1. LuPtAl₂ (#63): PBEsol calculated band gap 0.00 eV
2. Ti₇F₂₇ (#5): r²SCANh volume 19.9 Å³/atom
3. manganite (MnO(OH)): PBEsol largest atomic moment 3.03 μB, magnetisation 0.00 T, lead of parallel spins over the best other order -149 meV per magnetic atom
4. CsCoO2 (I-42d): r²SCAN+U density 5.20 g/cm³
5. Rb₃TaS₄ (#62): r²SCAN+rVV10 density 3.73 g/cm³, energy above competing phases -209 meV/atom, cohesive energy 4.39 eV/atom
6. Ni₄BeAs (#129): r²SCAN density 8.50 g/cm³, energy above competing phases 70 meV/atom, cohesive energy 4.43 eV/atom, states at Fermi level 0.55 per eV per atom
7. ThZrCl₈ (#119): r²SCAN+rVV10 density 4.06 g/cm³, energy above competing phases 59 meV/atom, cohesive energy 4.60 eV/atom
8. LaCu3V4O12 (Im-3): r²SCAN density 6.07 g/cm³, energy above competing phases 60 meV/atom, cohesive energy 5.70 eV/atom, states at Fermi level 0.32 per eV per atom
9. LuBi(BO₃)₂ (#4): r²SCAN volume 11.9 Å³/atom
10. Mg₂Pt (#140): the RPA on formation and cohesion (on PBEsol's orbitals) formation energy by the RPA -0.70 eV per atom [lab value: formation enthalpy = -195.6 kJ/mol, or -0.6758 eV/atom (powder, 298 K, solution calorimetry in tin)]
11. Hf3AlN (Cmcm): r²SCAN+rVV10 magnetic moment 0.00 μB/atom
12. BaAgAs (#194): HSEsol calculated band gap 0.67 eV
13. Na₂AgPb (#63): r²SCAN formation energy -0.14 eV/atom
14. CaBeSiO₄ (#9): r²SCAN volume 11.0 Å³/atom
15. Ti₂FeIr (#225): r²SCAN density 10.03 g/cm³, energy above competing phases -55 meV/atom, cohesive energy 5.96 eV/atom, states at Fermi level 0.48 per eV per atom
16. Bi₂Fe₂Mo₂O₁₃ (#149): r²SCAN (remark: the magnetic order is undecided) lead of parallel spins over the best other order -54 meV per magnetic atom
17. MgCr₂O₇ (#80): PBE magnetic moment 0.00 μB/atom
18. Na₂H₂S₃O₁₀F₂ (#1): r²SCAN+rVV10 calculated band gap 6.35 eV
19. Zr₅Sn₃N (#193): r²SCAN magnetic moment 0.00 μB/atom
20. CsSbF6 (R-3): PBE0 volume 29.4 Å³/atom
21. ZrBe₅ (#191): r²SCAN volume 10.4 Å³/atom
22. Mn2AsTe (I4/mmm): r²SCAN+rVV10 formation energy -0.41 eV/atom
23. chalcostibite CuSbS₂ (#62): HSEsol volume 21.1 Å³/atom [lab value: volume = 20.70 Å³/atom (diffraction)]
24. K₂CoO₃ (#63): r²SCAN+U+rVV10 density 2.91 g/cm³